Compound, Space group, Case, Functional, Calculated band gap [eV], measured
ordered Mg0.25Zn0.75O, P3m1, ε_biax = +2.4% in the (0001) plane, GGA-PBEsol, 1.1, "Mg0.25Zn0.75O (alloy, P63mc): band gap 3.83 eV (film, optical absorption)"